Simulation summary

PBEsol predicts that Ti2ZrPb3O9 (Cm, monoclinic) (biaxially strained by +0.5% in the (001) plane) has an a-axis length of 10.12 Å, a b of 5.640 Å, a lattice constant c of 6.950 Å, a density of 7.981 g/cm3, a mean nearest-neighbour distance of 2.015 Å and a min. Zr–1NN distance of 1.969 Å. In experiments on TaBiBa2O6 (R-3), the band gap is 3.2 eV (film, 40 nm, optical absorption). PBE predicts that cubic double perovskite TaBiBa2O6 ((110) biaxial strain, ε_∥ = +1%, ε_⊥ = 0) has a theoretical bandgap of 2.66 eV. HSEsol gives Na3V6N11 (P4bm) a theoretical direct band gap of 2.035 eV. WC predicts that ZnPb3Se4 (P3m1, trigonal) has a V/N of 33.1 Å³ per atom. PBE predicts that hcp copper (+1% uniaxial deformation along [11-20]) has a wavenumber of the lowest-lying optical phonon at the Brillouin zone centre (negative if imaginary) of 105.7 1/cm. PBE+D3(BJ) predicts that W4S5Se3 (P3m1, trigonal) has a ΔH_f of -0.79 eV/atom. In the lab, unstrained AlAs (F-43m) shows a volume of 22.67 Å³/atom (diffraction). MACE-MPA-0+D3(BJ) (machine-learned potential) gives wurtzite aluminum arsenide (P6_3mc, hexagonal) (biaxially strained by -1.5% in the (0001) plane) a V/N of 22.4 Å³ per atom. r2SCAN predicts that Sn2NiSr2O7 (P-42_1m, tetragonal) has a magnetic moment per atom of 0.00 μB/atom. PET-OMat-S (machine-learned potential) predicts that Co3Mn (R-3m, rhombohedral) has a wavenumber of the lowest-lying optical phonon at the Brillouin zone centre (negative if imaginary) of 103.0 1/cm. PBE gives ZnMgO2 (P3m1, trigonal) a V/N of 12.4 Å³ per atom. MACE-MPA-0 (machine-learned potential) predicts that MgHgZn2O4 (Cm) (remark: without LO-TO splitting) has a maximum zone-center phonon frequency (no LO-TO splitting) of 497 1/cm. GLLB-SC gives HfTi3O8 (C222) a theoretical bandgap of 4.56 eV. In the lab, unstrained Y2O3 (Ia-3) shows a band gap of 5.7 eV. PBE predicts that yttrium oxide (P2_1/m, monoclinic) (biaxially strained by -0.75% in the (010) plane) has a theoretical direct band gap of 2.813 eV. revPBE predicts that hafnium titanate (P4/nbm, tetragonal) ((001) biaxial strain, ε_∥ = -2.4%, ε_⊥ = 0) has a theoretical direct band gap of 3.188 eV. MACE-MPA-0 (machine-learned potential) predicts that TiCdSb2 (P3m1, trigonal) (remark: doubtful: it relaxed to a cell whose proportions differ from the given one's by over 8%) has a wavenumber of the lowest-lying optical phonon at the Brillouin zone centre (negative if imaginary) of 36.88 1/cm. Experiment gives NiSe (phase not stated) a formation enthalpy of -14.1 kcal/mol (298 K). r2SCAN predicts that hexagonal nickel selenide (remark: doubtful: it includes the strain energy of another functional's geometry) has a ΔH_f of -0.25 eV/atom. SevenNet-0 (machine-learned potential) predicts that IrRuTa2O8 (Cmmm, orthorhombic) has a V/N of 11.5 Å³ per atom. HSEsol predicts that a sheet of InSbSe3 (remark: doubtful) has an electron affinity (EA) of 5.13 eV. r2SCAN+rVV10 predicts that Sn2ZnCdO6 (R3, rhombohedral) (R3 atomic arrangement with 50% mixed pairs) has a V/N of 12.1 Å³ per atom. PBE gives Y2MgGe2 (P4/mbm, tetragonal) (remark: doubtful: it includes the strain energy of another functional's geometry) a ΔH_f of -0.80 eV/atom. SevenNet-l3i5 (machine-learned potential) predicts that Co2PtGe (Fm-3m) has a V/N of 12.8 Å³ per atom. optB88-vdW predicts that B2 ZnMn (biaxially strained by +0.8% in the (001) plane) has a magnetic moment per atom of 0.00 μB/atom. PET-OMAD-S (machine-learned potential) gives Cr2MoO9 (Cmmm) a bulk elastic modulus of 166 GPa. PBE gives InAuSb2 (C2/m) a ΔH_f of -0.02 eV/atom. PBE gives indium (I4_1/amd, tetragonal) a density of states within about 0.2 eV of the Fermi energy of 0.570 states/eV per atom. PBEsol predicts that CdZnS2 (P3m1) (-3.6% uniaxial strain along [0001], other dimensions held) has a theoretical direct band gap of 1.491 eV. RPBE predicts that YRbOTe (Pmm2, orthorhombic) (biaxially strained by -2.25% in the (001) plane) has a theoretical direct band gap of 0.279 eV. PBEsol+D3(BJ) predicts that Ga2NAs (Pm, monoclinic) has a density of states within about 0.4 eV of the Fermi energy of 0.094 states/eV per atom. GFN1-xTB (tight binding) predicts that B3N2P (Imm2, orthorhombic) has a V/N of 7.8 Å³ per atom. r2SCAN gives a sheet of Bi5SbSeTe8 (biaxial in-plane strain ε = +1%) a direction-averaged hole mass m_h (harmonic mean) of 0.668 m_0, a strain energy E_s of 1.493 meV atom⁻¹ and a mean in-plane 2D stress (positive = tensile) of 0.747 N/m. PBEsol predicts that WNbO4 (Cmmm, orthorhombic) (biaxially strained by +2.4% in the (001) plane) has a V/N of 11.7 Å³ per atom. Experimentally, GaHf (Pbcm) has a volume of 18.35 Å³/atom (diffraction). PBE predicts that GaHf (P-6m2, hexagonal) has a V/N of 19.6 Å³ per atom.